{"compound": "PbTiO2Te", "space_group": "P4/mmm", "method": "LDA", "energy of formation [eV/atom]": -1.47}
{"compound": "GeSn2N4", "space_group": "P21/m", "method": "AM05", "calculated smallest direct gap [eV]": 0.626}
{"compound": "ordered Ba0.5Sr0.5TiO3", "space_group": "Cm, No. 8", "system": "shear strain of +4.5% between the [100] and [010] directions", "method": "optB86b-vdW", "hole mass (harmonic mean over directions) [m_e]": 1.244}
{"compound": "YInAl2N4", "space_group": "R3m", "method": "PET-OMAD-S+D3(BJ) (machine-learned potential)", "remark": "without LO-TO splitting", "top optical phonon [cm-1]": 704}
{"compound": "ordered InSe0.5S0.5", "space_group": "Pmn21, No. 31", "system": "(001) biaxial strain, ε = -1.6%", "method": "r²SCAN", "mean electron mass [m_e]": 0.29}
{"compound": "ordered HgS0.5Te0.5", "space_group": "P3m1, No. 156", "method": "GGA-PBEsol", "volume [Å³/atom]": 30.0}
{"compound": "GaAl2N3", "space_group": "P3m1, No. 156", "method": "PBE+D3(BJ)", "calculated smallest direct gap [eV]": 2.882, "experimental value": "GaAl2N3 (alloy, P63mc): band gap 4.87 eV (film, optical transmittance and reflectance)"}
{"compound": "ordered Cd0.25Zn0.75Te", "space_group": "P3m1, No. 156", "system": "(0001) biaxial strain, ε = -2.4%", "method": "PBE0@PBE", "calculated band gap [eV]": 2.46}